cubic perovskite SrTiO3: calculated and measured properties

Transverse speed of sound: calculated: MACE-MPA-0+D3(BJ) (machine-learned potential) 4.729 km/s; PET-OMat-S (machine-learned potential) 4.65 km/s; PBEsol 4.773 km/s; PET-MAD-S 1.6 (machine-learned potential) 4.738 km/s; LDA 4.864 km/s; SevenNet-0 (machine-learned potential) 4.463 km/s; r²SCAN 4.893 km/s; PW91 4.681 km/s; rigid-ion Morse (force field) 4.368 km/s; HSE06 4.921 km/s; LAK 4.741 km/s; MACE-MPA-0 (machine-learned potential) 4.668 km/s; PBE 4.674 km/s; PET-MAD-S 1.6+D3(BJ) (machine-learned potential) 4.786 km/s | experiment: 4.77 km/s (perovskite, isotropic aggregate)
Volume: calculated: PBE 12.24 Å³/atom; SevenNet-0 (machine-learned potential) 12.27 Å³/atom; r²SCAN+D4 11.86 Å³/atom; PBEsol+U 11.88 Å³/atom; HSE06 11.82 Å³/atom; PET-MAD-S 1.6+D3(BJ) (machine-learned potential) 11.8 Å³/atom; AM05 11.89 Å³/atom; r²SCAN 11.96 Å³/atom; OFR2 11.85 Å³/atom; PBEsol 11.82 Å³/atom; LDA 11.52 Å³/atom; PBE0 11.81 Å³/atom; rigid-ion Morse (force field) 12.07 Å³/atom; vdW-DF-cx 11.92 Å³/atom | experiment: 11.85 Å³/atom (diffraction); 11.91 Å³/atom (diffraction)
Highest zone-center phonon (calculated without LO-TO splitting): calculated: PBEsol, harmonic, on the crystal relaxed again in that 533 cm⁻¹; r²SCAN0 552 cm⁻¹; vdW-DF-cx 540.7 cm⁻¹; r²SCAN+D3 545 cm⁻¹; vdW-DF2 502 cm⁻¹; SevenNet-l3i5 (machine-learned potential) 504.6 cm⁻¹; PBE 509 cm⁻¹; PBEsol 533.5 cm⁻¹; LAK 532 cm⁻¹; rev-vdW-DF2 508.2 cm⁻¹; LDA 559.1 cm⁻¹; revPBE+D3 531 cm⁻¹; PBE0 537 cm⁻¹; HSE06 536 cm⁻¹ | experiment: 546 cm⁻¹ (cubic perovskite, earlier experimental reports); 546.1 cm⁻¹ (cubic perovskite, single crystal, 300 K, FTIR reflectivity); 544 cm⁻¹ (cubic perovskite, single crystal, 300 K, infrared ellipsometry)